Crystal, Symmetry, Case, Theory, Remark, Result, experiment
VHfO4, #65, -, PBE, -, DOS within ~0.4 eV of E_F 0.424 states/eV per atom; DOS spin polarization near E_F 98.55 %; maximum local spin moment 0.836 μ_B, -
ZnSiN2(11-20) slab, #156, 10.7 Å slab, PBE, -, ionisation energy 5.04 eV, -
gamma-Ni3Mo(100) slab, -, 4.2 Å slab, PBE, -, E_vac − E_F 4.99 eV, -
SnSrO3, #74, -, PBE0@PBE, -, calculated E_g 4.14 eV, SnSrO3 (Pnma): band gap 4.0 eV (approximate value)
MoN, #194, "Nb replacing Mo (NbMo) (site 1 of 2), 1 in every 16 substituted", LDA, -, energy of substitution -1.60 eV, -
Cd2SeTe(11-20) slab, #156, 4.4 Å slab, HSE06@PBE, -, calculated minimum direct band gap 2.915 eV, -
HfFe2O4, #227, -, LDA, -, DOS within ~0.4 eV of E_F 0.581 states/eV per atom; DOS spin polarization near E_F -99.77 %; maximum local spin moment 3.542 μ_B, -
α-SnSe, -, "sheet, 3 ML", rev-vdW-DF2, -, EA 3.80 eV, "SnSe (orthorhombic (GeS-type, Pnma)): electron affinity 4.03 eV ((100) face, photoemission plus optical absorption)"
hcp Ag(0001) slab, -, 9.5 Å slab, vdW-DF-C09, -, E_vac − E_F 4.64 eV, "Ag (Fm-3m): work function 4.26 eV (flagged relatively uncertain, photoemission)"
WIrO5, #6, -, LDA, -, DOS within ~0.4 eV of E_F 0.257 states/eV per atom, -
GaAl7As4Sb4, P1, "neutral As vacancy (site 2 of 4), 32-atom cell, from the pure elements", PBEsol, doubtful: it relaxed to a cell whose proportions differ from the given one's by over 8%, defect formation energy 3.14 eV, -
Ni2PdPt, #47, -, PBEsol, -, DOS within ~0.2 eV of E_F 1.556 states/eV per atom; DOS spin polarization near E_F -65.24 %; maximum local spin moment 0.768 μ_B, -
inverse Heusler Mn2CoSi, F-43m, "neutral Mn vacancy (next to 4 Mn and 4 Si), 32-atom cell", PBE, "doubtful: the average over energy may be far from the value at the Fermi level itself, and can even change the other way", DOS spin polarization near E_F 74.71 %, -
In3AlN4, #186, -, PET-OMat-S (machine-learned potential), -, mixing energy relative to AlN and InN in the P63mc structure 27.12 meV/atom, -
NbYO4, #13, -, PBEsol, without LO-TO splitting, highest Γ-point phonon frequency 795 cm⁻¹, "NbYO4 (M fergusonite (monoclinic), C2/c): highest zone-centre phonon 815 cm⁻¹ (powder, Raman-active modes only, Raman spectroscopy)"
AgCuBr2, #115, -, r2SCAN+D4, -, bulk elastic modulus 41 GPa, -